First-principles data

Measurements on NbBr4 (phase not stated) find a density of 4.72 g/cm³.
Q: What does r²SCAN+D4 give for orthorhombic niobium tetrabromide (NbBr4) in No. 43?
A: The density is 4.76 g/cm³ and the energy above competing phases is 74 meV/atom.

Q: What does r2SCAN give for rhombohedral Ba2TiReO6 in No. 166?
A: The largest atomic moment is 1.18 μB and the size of the spin polarisation at Fermi level is 0.0 %.

Measurements on GaAlO3 (alloy, R-3c) find a band gap of 6.45 eV (film, XPS energy-loss onset).
Task: estimate the HSE06 result for monoclinic GaAlO3.
Answer: calculated least direct gap 5.20 eV

Task: estimate the HSE06 result for tetragonal CsBr2F in No. 123.
Answer: calculated least direct gap 3.15 eV

Q: What does PBE give for hexagonal Ho3NiPt2Ge3 in No. 189?
A: The volume is 19 Å³ per atom.

Q: What does r²SCAN+rVV10 give for monoclinic Rb2Bi2(SeO3)3F2 in No. 8?
A: The density is 5.67 g/cm³, the energy above competing phases is -27 meV/atom and the cohesive energy is 3.91 eV/atom.

Task: estimate the r2SCAN result for tetragonal LaCoSi in No. 109.
Answer: density 6.00 g/cm³, energy above competing phases 152 meV/atom, cohesive energy 4.93 eV/atom and states at Fermi level 0.61 per eV per atom

Task: estimate the r²SCAN+U result for orthorhombic Li2Mn2(SO4)3 in No. 42.
Answer: density 3.14 g/cm³ and energy above competing phases 15 meV/atom

Q: What does HSE06 give for monoclinic IrTe2Cl in No. 14?
A: The calculated least direct gap is 1.84 eV.

Task: estimate the HSE06 result for tetragonal Ca2BeWO6 in No. 87.
Answer: calculated band gap 4.4 eV

Task: estimate the r²SCAN+rVV10 result for orthorhombic vanadyl hydroxide (VO(OH)2) in No. 44.
Answer: net magnetic moment 0.0 μB per atom

Q: What does an optimally tuned hybrid (PBE-based, with a spin-orbit correction) give for triclinic BaHPO4·H2O in No. 1?
A: The calculated excess of the least direct gap over the band gap, by the optimally tuned hybrid is 0.32 eV.

Q: What does r2SCAN give for YScCl3 in C2/m?
A: The density is 3.13 g/cm³, the energy above competing phases is 1 meV/atom and the cohesive energy is 4.51 eV/atom.

Q: What does r2SCAN give for orthorhombic Cs7PdP in No. 63?
A: The net magnetic moment is 0.0 μB per atom.

Q: What does r2SCAN give for tetragonal CsAgF5 in No. 129?
A: The density is 4.23 g/cm³, the energy above competing phases is 28 meV/atom and the cohesive energy is 2.80 eV/atom.

Q: What does r²SCAN+rVV10 give for PbTiBr6 in R-3?
A: The formation energy is -1.2 eV per atom.

Task: estimate the r2SCAN result for triclinic MgIO4(IO3) in No. 1.
Answer: formation energy -0.8 eV per atom

Q: What does r²SCAN+rVV10 give for monoclinic cuprous aluminum chloride (CuAlCl4) in No. 7?
A: The net magnetic moment is 0.0 μB per atom.

Task: estimate the r²SCAN0 result for cubic TlBaScF6 in No. 216.
Answer: formation energy -3.8 eV per atom

Q: What does PBEsol give for Ti2NiP2 in P21/m?
A: The density is 5.30 g/cm³ and the states at Fermi level is 0.36 per eV per atom.

Q: What does PBE give for Ba2LaCuTe4 in I-42d?
A: The net magnetic moment is 0.0 μB per atom.

Q: What does mBJ give for AgIn5Po8 in P-42m?
A: The calculated band gap in mBJ is 0.17 eV.

Task: estimate the PBE result for trigonal BaBePH in No. 156.
Answer: density 4.27 g/cm³, energy above competing phases -32 meV/atom and cohesive energy 3.53 eV/atom

Task: estimate the r2SCAN result for monoclinic WNiIr in No. 11.
Answer: formation energy -0.2 eV per atom